DFT results

- Fe2PtPd (space group P4/mmm): EAM (force field) volume 13 Å3/atom
- clausthalite (lead monoselenide): PET-MAD-S 1.6 (machine-learned potential) volume 30 Å3/atom [observed: volume = 28.67 Å³/atom (298 K, diffraction)]
- Heusler MnFe2Al (space group Fm-3m): PBEsol (remark: not the ground state) volume 11 Å3/atom
- PtNi3 (space group C2/m), FM state: AM05 volume 12 Å3/atom
- Fe2Co5 (space group I4/mmm), (001) biaxial strain, ε = -1%: PET-OMat-S (machine-learned potential) volume 11 Å3/atom
- TiWCN (space group P3), at 5 GPa: PET-OMat-S (machine-learned potential) volume 11 Å3/atom
- RhRu2Al6 (space group C2/m), at 15 GPa: optB88-vdW volume 16 Å3/atom
- AlGa2P3 (space group I-4m2), +3% biaxial strain in the (001) plane: GFN1-xTB (tight binding) volume 23 Å3/atom